| compound | space group | system | expt. | theory | remark | maximum zone-center phonon frequency (no LO-TO splitting) [cm^-1] |
|---|---|---|---|---|---|---|
| hexagonal PdTiN$_{2}$ | P6$_{3}$/mmc | - | - | SevenNet-l3i5 (machine-learned potential) | doubtful: it relaxed to a cell whose proportions differ from the given one's by over 8%; without LO-TO splitting | 788 |
| Ca2Hg3Si | R-3m | - | - | SevenNet-0 (machine-learned potential) | without LO-TO splitting | 183 |
| Cu2ScN2I | I-4m2 | - | - | BLYP | without LO-TO splitting | 487 |
| trigonal ordered CdSe$_{0.5}$Te$_{0.5}$ | P3m1 | - | - | bond-order (force field) | without LO-TO splitting | 215 |
| orthorhombic Ba$_{2}$ScTaO$_{6}$ | Pmm2 | under biaxial strain of -3% in the (010) plane, other dimensions fixed | - | PBEsol | without LO-TO splitting | 756 |
| zinc-blende InAs | F-43m | - | highest zone-centre phonon 217.4 cm⁻¹ (zincblende, 300 K, polarized micro-Raman) | PBEsol | without LO-TO splitting | 209 |
| monoclinic Ge$_{2}$SiN$_{4}$ | Cc | -1% uniaxial deformation along [010] | - | r²SCAN | without LO-TO splitting | 912 |
| scheelite thorium germanate | - | (001)-plane biaxial strain: -1.5% | - | PBEsol | without LO-TO splitting | 763 |
| monoclinic ordered In$_{0.375}$Al$_{0.625}$P | Cm | - | - | GFN1-xTB (tight binding) | without LO-TO splitting | 405 |
| Ba2PbHf3O9 | P4/mmm | - | - | SevenNet-0 (machine-learned potential) | without LO-TO splitting | 737 |
| tetragonal Re$_{6}$SiGeC$_{2}$ | P4/mmm | - | - | PET-OMat-S (machine-learned potential) | without LO-TO splitting | 816 |
| Zn2SSe | P-4m2 | -1.5% uniaxial strain along [100] | - | Stillinger-Weber (force field) | without LO-TO splitting | 443 |
| cubic perovskite potassium tin iodide | Pm$\bar{3}$m | at 8 GPa | - | r²SCAN | doubtful: the k-mesh, or the interpolation on it, may be too coarse; without LO-TO splitting | 154 |
| tetragonal NbAs (niobium arsenide) | I4$_{1}$md | - | highest zone-centre phonon 268.2 cm⁻¹ (non-centrosymmetric body-centred tetragonal (NbAs type), single crystal, 300 K, polarized micro-Raman) | PBE | without LO-TO splitting | 260 |
| hcp Co | P63/mmc | - | - | r²SCAN | without LO-TO splitting | 120 |
| orthorhombic GeTiO$_{4}$ | Cmmm | cell parameters taken from GeSiO$_{4}$ | - | PBEsol | without LO-TO splitting | 988 |
| ZnSnO2 | P4mm | - | - | PBE+D3(BJ) | without LO-TO splitting | 515 |
| Nb3W3C5 | Cm | - | - | PET-OMat-S (machine-learned potential) | without LO-TO splitting | 707 |
| α-gallium oxide | - | - | Ga2O3 (corundum, R-3c): highest zone-centre phonon 686.7 cm⁻¹ (film, Raman scattering) | GFN1-xTB (tight binding) | without LO-TO splitting | 537 |
| MoTe$_{4}$Br | - | free-standing 2D crystal, +1% in-plane uniaxial strain perpendicular to the shortest lattice vector | - | SevenNet-0 (machine-learned potential) | without LO-TO splitting | 204 |
| hexagonal YGaO$_{3}$ | P6$_{3}$/mmc | - | - | SevenNet-l3i5 (machine-learned potential) | without LO-TO splitting | 661 |
| trigonal Cu$_{2}$ScAlO$_{4}$ | P$\bar{3}$m1 | - | - | SevenNet-l3i5+D3(BJ) (machine-learned potential) | without LO-TO splitting | 769 |
| rhombohedral YSc$_{2}$Ga$_{2}$N$_{5}$ | R$\bar{3}$m | - | - | MACE-MPA-0 (machine-learned potential) | without LO-TO splitting | 587 |
| tetragonal LaRu$_{2}$Si$_{2}$ | I4/mmm | - | - | PBEsol | without LO-TO splitting | 399 |
| InGaNSb | P3m1 | - | - | PBEsol | without LO-TO splitting | 535 |
| orthorhombic HfVO$_{4}$ | Pmn2$_{1}$ | - | - | MACE-MPA-0 (machine-learned potential) | without LO-TO splitting | 736 |
| SnSiGe2 | P3m1 | -1.2% uniaxial strain along [11-20] | - | r²SCAN | without LO-TO splitting | 386 |
| monoclinic HfSiN$_{2}$O | P2$_{1}$ | cell parameters taken from GeSiN$_{2}$O | - | PBE | without LO-TO splitting | 953 |
| orthorhombic TaOTe | Cmmm | - | - | SevenNet-0 (machine-learned potential) | doubtful: it relaxed to a cell whose proportions differ from the given one's by over 8%; without LO-TO splitting | 489 |
| monoclinic Sc$_{2}$GaAlO$_{6}$ | Cm | - | - | MACE-MPA-0 (machine-learned potential) | without LO-TO splitting | 743 |
| tetragonal Y$_{2}$BiO$_{2}$ | I4/mmm | (001)-plane biaxial strain: +1.5% | - | LDA | without LO-TO splitting | 540 |
| rhombohedral NaBiZr$_{2}$O$_{6}$ | R3 | (10$\bar{1}$0)-plane biaxial strain: -2% | - | r²SCAN | without LO-TO splitting | 789 |